rhombohedral Au3Cu2 (R-3m) was studied in WC, where its electronic DOS in a window of about ±0.2 eV centered on the Fermi energy equals 0.308 states/eV per atom. Within CHGNet 0.3.0 (machine-learned potential), 36H-silicon carbide (P3m1) (-1.5% (0001) biaxial strain) is found to have a mean atomic volume of 10.3 A^3/atom. Experimentally, unstrained SiC (P3m1) has a volume of 10.33 Å³/atom (diffraction). Pb2SiS4 (P21/m) was studied in PET-OMat-S (machine-learned potential) (remark: without LO-TO splitting), where its highest optical phonon frequency at Γ equals 518 cm^-1. Within DFT-PBEsol, cubic RbKCu2H4 (F-43m) is found to have an orientationally averaged effective hole mass (harmonic average) of 0.632 m_e. orthorhombic TlAlPAs (Pmm2) was studied in MACE-MPA-0 (machine-learned potential), where its lowest zone-center optical phonon frequency (negative if imaginary) equals 30.76 cm^-1. Within HLE17, cubic lanthanum cobaltite (Pm-3m) is found to have an electronic DOS in a window of about ±0.2 eV centered on the Fermi energy of 0.901 states/eV per atom and a spin polarization around the Fermi energy of -80.79 %. orthorhombic carbon dioxide (Pbcn) (under an applied pressure of 4.5 GPa) was studied in r2SCAN+D3(BJ)-ATM, where its calculated bandgap energy equals 7.52 eV. Within DFT-r2SCAN, orthorhombic Ti2Cu3Ru (Cmmm) (remark: without LO-TO splitting) is found to have a highest optical phonon frequency at Γ of 293 cm^-1. Within LDA+SOC, hexagonal Zr3RhFe2Al3 (P-62m) is found to have an electronic DOS in a window of about ±0.2 eV centered on the Fermi energy of 0.787 states/eV per atom. Within DFT (LDA), 2H-niobium disulfide (+2.25% (0001) biaxial strain) is found to have an electronic DOS in a window of about ±0.2 eV centered on the Fermi energy of 1.002 states/eV per atom. Within PBEsol+SOC, rhombohedral Cu2Cr3TaS8 (R-3m) (remark: not the ground state) is found to have a net magnetic moment μ of 0.63 μB/atom. Within PBE0, trigonal Cd4S2SeTe (P3m1) ([0001] axis strained by -3%, remaining dimensions unchanged) is found to have a calculated bandgap energy of 1.50 eV. Within DFT-r2SCAN, rhombohedral TlRbSn2O3 (R-3m) (with the lattice vectors of CsRbSn2O3) is found to have a calculated bandgap energy of 1.00 eV. tetragonal InPbTe2 (P4/mmm) was studied in DFT (LDA), where its electronic DOS in a window of about ±0.2 eV centered on the Fermi energy equals 0.428 states/eV per atom. Within AM05, orthorhombic manganese tetraboride (Pnnm) is found to have an electronic DOS in a window of about ±0.2 eV centered on the Fermi energy of 0.206 states/eV per atom, a spin polarization around the Fermi energy of -12.13 % and a highest spin moment of any atom of 0.537 μ_B. Within DFT-PBEsol, orthorhombic Fe6Co5Ni (Immm) is found to have an incompressibility of 217 GPa. monoclinic C16H24F4CuN2 (C2) was studied in DFT-r2SCAN, where its highest spin moment of any atom equals 0.747 μ_B. tetragonal Ba4Zr3TiO12 (P4/mmm) (under an applied pressure of 6 GPa) was studied in DFT-PBEsol (remark: doubtful), where its orientationally averaged effective hole mass (harmonic average) equals 1.347 m_e. tetragonal USbTe (P4/nmm) was studied in DFT-HSE06, where its net magnetic moment μ equals 0.94 μB/atom. In the lab, it shows a saturation moment per atom of 0.64 μB (5 K, spontaneous moment from easy-axis magnetisation). trigonal Sc4Ni6SiGe (P-3m1) ([11-20] axis strained uniaxially by -1.6%) was studied in DFT-r2SCAN, where its lattice constant a equals 4.976 Å, its c-axis lattice parameter equals 7.775 Å, its ρ_calc equals 6.365 g cm⁻³, its average nearest-neighbor distance ⟨d_NN⟩ equals 2.527 Å, its smallest first-neighbour distance of germanium equals 2.455 Å and its maximum first-shell Ge–neighbour separation r_max equals 2.464 Å. Within SevenNet-l3i5 (machine-learned potential), antiperovskite Ca3SnO (Pm-3m) (+0.75% (110) biaxial strain) is found to have a mean atomic volume of 23.0 A^3/atom. Experimentally, unstrained Ca3SnO (Pm-3m) has a volume of 22.59 Å³/atom (diffraction). NiAs-type IrSn was studied in WC (remark: doubtful: it includes the strain energy of another functional's geometry), where its formation energy per atom equals -0.23 eV/atom. monoclinic NbMn2Te6 (C2/m) was studied in rVV10, where its incompressibility equals 30 GPa. Within PET-MAD-S 1.6 (machine-learned potential), In3Ga2As3Sb2 (I-4m2) is found to have a mean atomic volume of 28.6 A^3/atom.